formula, symmetry, system, functional, remark, result, experiment
NbTiSnS6, P3m1, -, rev-vdW-DF2, -, volume 20.3 Å³/atom, -
AlAs2In4Sb3, R3m, -, DFT-HSE06, -, calculated band gap 0.00 eV, -
As4Te3, R-3m, +2.4% biaxial (0001) strain at constant perpendicular cell length, r2SCAN+D3(BJ), -, mean distance to the nearest neighbour 2.805 Å; shortest distance from As to its first shell of neighbours 2.642 Å; longest distance from As to its first shell of neighbours 3.000 Å, -
carbonyl sulfide, R3m, -1% biaxial strain parallel to (10-10), HSE06+D3, doubtful, mean electron effective mass 1.42 m_e, -
SnTe3, P4/nmm, -, DFT-r2SCAN, -, elastic constant C33 44.62 GPa; elastic constant C44 3.94 GPa; Poisson's ratio (Hill average) 0.376, -
Al4CoIr5, P4/mmm, 5 GPa, DFT-PBEsol, -, net magnetic moment 0.28 μB/atom, -
Ca3MnNiO6, R-3c, -1.2% biaxial strain parallel to (11-20), DFT-r2SCAN, not the ground state, net magnetic moment 0.45 μB/atom, -
BaCoO6Ta, P312, parallel (FM) spin order, N12, -, largest spin moment on one atom 1.066 μB, -
TaW7, C2/m, -, EAM (force field), -, volume 16.1 Å³/atom, -
anti-CdI2-type dititanium oxide, -, "-3% strain along the [1-100] axis, no transverse cell relaxation", MS0, -, "density of states within about 0.2 eV of the Fermi level 0.324 states/eV per atom; mean Fermi velocity 4.303 10⁵ m/s; energy relative to the unstrained cell 14.06 meV/atom; uniaxial stress, positive in tension -12.15 GPa", -
Nb4Ru5Al, P4/mmm, -, DFT-PBEsol, -, density of states within about 0.2 eV of the Fermi level 0.921 states/eV per atom, -
A15 Nb3Si, Pm-3n, -, PET-OMat-S (machine-learned potential), -, volume 16.8 Å³/atom, Nb3Si (Pm-3m): volume 18.79 Å³/atom (diffraction)
Ag4AlCu3, I4/mmm, "+3.6% strain along the [001] axis, no transverse cell relaxation", DFT-r2SCAN, -, "density of states within about 0.2 eV of the Fermi level 0.281 states/eV per atom; energy relative to the unstrained cell 8.076 meV/atom; uniaxial stress, positive in tension 4.617 GPa", -
Mg2SnO4, C2/m, -, TPSS, -, calculated band gap 2.53 eV, -
AlHS2, Pmn21, -, HSE06+D3(BJ), -, onset of strong absorption (10 per μm) 5.349 eV; refractive index at 193 nm 2.879; extinction coefficient at 193 nm 1.576, -
sphalerite-type cadmium selenide, -, -, DFT-HSE06, -, calculated smallest direct gap 1.492 eV; hole mass (harmonic mean over directions) 0.258 m_e, "band gap 1.7 eV (zincblende, 300 K); CdSe (P63mc): hole mass 0.6 m_e"
Se2Sn2TiZr, P4mm, -, PET-MAD-S 1.6 (machine-learned potential), -, lowest optical phonon at the zone centre (negative if imaginary) 65.99 cm⁻¹, -
C2MnW, P63/mmc, -, DFT-r2SCAN, "doubtful: a missing or small moment may come from starting with too little spin, or none", volume 9.3 Å³/atom, -
Ag2AlSbSe4, Ama2, -, EV93, doubtful: the gap is so narrow that the bands may be inverted, hole mass (harmonic mean over directions) 0.517 m_e, -
Fe2Ir5Ni2Si, P4/mmm, -, PET-OMat-S (machine-learned potential), -, lowest optical phonon at the zone centre (negative if imaginary) 50.95 cm⁻¹, -
Ga2N3P3Sb4, P3m1, keeping the Ga2Al4N3P3 lattice, DFT-r2SCAN, -, mean distance to the nearest neighbour 2.142 Å; mean distance from the Sb site to its first shell of neighbours 2.267 Å, -
C6H4BClF3AsO2, C2/c, -, rVV10, doubtful, hole mass (harmonic mean over directions) 7.537 m_e, -
Fe6AlGe, P4/mmm, -, DFT-r2SCAN, -, lattice constant a 3.649 Å; lattice constant c 7.301 Å; density 7.424 g/cm³; mean distance to the nearest neighbour 2.580 Å, -
Ga3AlAs3Sb, R3m, -, PET-OMat-S+D3(BJ) (machine-learned potential), -, volume 24.3 Å³/atom, -
Al3FeRh2, P4/mmm, -, DFT-PBEsol, -, density of states within about 0.2 eV of the Fermi level 0.562 states/eV per atom; shear modulus (Hill average) 122.8 GPa; Young's modulus (Hill average) 307.5 GPa; elastic constant C11 354.9 GPa; elastic constant C12 131.0 GPa; elastic constant C13 133.4 GPa, -
AgCu8, P-31m, -, PET-OMat-S (machine-learned potential), without LO-TO splitting, highest zone-center phonon frequency 222 cm-1, -
Al3B4N7, R3m, -, LAK, -, calculated band gap 4.10 eV, -
NbSn2TaY2, P-4m2, sheared by +4.5% between the [110] and [001] axes, HISS, -, density of states within about 0.2 eV of the Fermi level 0.800 states/eV per atom; energy relative to the unstrained cell 8.477 meV/atom; shear stress 2.541 GPa, -
L10 NiPd, -, -, DFT-r2SCAN, -, lowest optical phonon at the zone centre (negative if imaginary) 187.5 cm⁻¹, -
Hf2NbTl, Cmcm, -, DFT-r2SCAN, -, calculated band gap 0.00 eV, -
Au3NiSn3, R-3, -, DFT-HSE06, -, formation energy 0.00 eV/atom, -
MgTi3Cu4, R-3m, -, DFT-PBEsol, -, transverse speed of sound in a polycrystal 2.655 km/s; elastic Debye temperature 367.1 K, -